Computed values

According to DFT (LDA), tetragonal CuMgO2 (P4mm, No. 99) (remark: doubtful: it relaxed to a cell whose proportions differ from the given one's by over 8%) has a formation energy of -1.6 eV/atom.
According to DFT (LDA), monoclinic tantalum(V) oxide (Ta2O5) (C2/m, No. 12) (initialized in the C2 phase) has a formation energy of -3.1 eV/atom. As measured, Ta2O5 (β, orthorhombic) has a formation enthalpy of -2047.3 kJ/mol.
According to DFT-PBEsol, La2TiVO6 (Fm-3m) has a magnetic moment of 0.2 μB/atom.
At the PBE+U level, monoclinic FeMn2P2O8 (P21/c, No. 14) shows a lattice constant a of 6.241 Å, a lattice constant b of 4.899 Å, a lattice constant c of 10.72 Å and a β of the conventional cell of 90.40 °.
According to DFT (LDA), cubic rhenium ditelluride (ReTe2) (Pa-3, No. 205) (remark: doubtful: it includes the strain energy of another functional's geometry) has a formation energy of 0.2 eV/atom.
At the DFT-PBE level, cubic Mg2SSe (F-43m, No. 216) shows a density of 2.660 g/cm³, a mean distance to the nearest neighbour of 2.505 Å and a lattice constant a of 11.68 Å.
At the optB86b-vdW level, tetragonal Sn5Ge3O8 (P4mm, No. 99) (P4mm atomic arrangement with 17% mixed pairs) shows a computed smallest direct gap of 0.715 eV.
At the DFT-PBE level, monoclinic AlGaIn4P6 (Pm, No. 6) (-1.5% uniaxial deformation along [100]) shows an energy relative to the unstrained cell of 1.649 meV/atom and a uniaxial stress, positive in tension of -1.412 GPa.
At the AM05 level, tetragonal HfSiS (P4/nmm, No. 129) ((001)-plane biaxial strain: +2%) shows a volume of 17 Å³/atom. When unstrained HfSiS (P4/nmm) is measured, the volume is 16.52 Å³/atom (diffraction).
According to DFT-PBE, cubic barium titanium oxide (BaTiO3) (Pm-3m, No. 221) (cell parameters taken from SrTiO3) has a computed band gap of 1.9 eV. Experiment gives unstrained BaTiO3 (Pm-3m) a band gap of 3.41 eV (thermal gap from high-temperature equilibrium conductivity (above 600 C), conductivity minimum vs PO2).
At the SevenNet-0 (machine-learned potential) level, B1 potassium iodide shows a longitudinal speed of sound in a polycrystal of 2.278 km/s, a transverse speed of sound in a polycrystal of 1.016 km/s and an elastic Debye temperature of 94.76 K. When KI (Fm-3m) is measured, the longitudinal speed of sound is 2.496 km/s (NaCl structure, polycrystal, derived from elastic constants and density, VRH average), the transverse speed of sound is 1.387 km/s (rock salt, single crystal, 298 K, Hill average of single-crystal constants, ultrasonic pulse) and the Debye temperature is 131 K (calorimetric, limit T to 0 K).
At the DFT (LDA) level, cubic SnSi3C4 (P-43m, No. 215) (remark: without LO-TO splitting) shows a highest zone-center phonon of 801 cm-1.
At the rVV10 level, AgAsO3 (C2/c) (+5.4% shear strain between [100] and [010]) (remark: doubtful: it includes the strain energy of another functional's geometry) shows an energy relative to the unstrained cell of 0.960 meV/atom.
According to vdW-DF-C09, hexagonal ZnCdSe2 (P63mc, No. 186) has an electron effective mass of 0.08 m_e.
At the DFT-PBE level, monoclinic W2NbTa (Pm, No. 6) shows a volume of 17 Å³/atom.
According to PET-OMAD-S+D3(BJ) (machine-learned potential), orthorhombic Si2GeO6 (C222, No. 21) (external pressure of 7.5 GPa) has a volume of 14 Å³/atom.
According to DFT-PBEsol, trigonal Pb3C2Ge (P3m1, No. 156) has a volume of 22 Å³/atom.
According to MACE-MPA-0 (machine-learned potential), trigonal Ga5InP5Sb (P3m1, No. 156) has a bulk modulus of 67 GPa.
At the DFT-PBEsol level, rhombohedral CdPbTe2 (R-3m, No. 166) shows a volume of 30 Å³/atom.
At the DFT (LDA) level, orthorhombic PbGe9 (Imm2, No. 44) shows a volume of 24 Å³/atom.
At the HSE06@PBE level, Sr3AlAs3 (Cmce) (-1.5% uniaxial strain along [100]) shows a computed smallest direct gap of 1.652 eV.
According to DFT-PBE, orthorhombic W2NbTaSi8 (Cmmm, No. 65) (Cmmm atomic arrangement with 50% mixed pairs) (remark: doubtful: it includes the strain energy of another functional's geometry) has an energy relative to the Cmm2 order with 50% unlike pairs of 2.380 meV/atom.
According to PBE+rVV10L, rhombohedral PbSi4CGe4 (R3m, No. 160) (external pressure of 2 GPa) has a volume of 20 Å³/atom.
At the PW91 level, Ni4SiGe3 (Pm) shows a density of states within about 0.2 eV of the Fermi level of 0.297 states/eV per atom.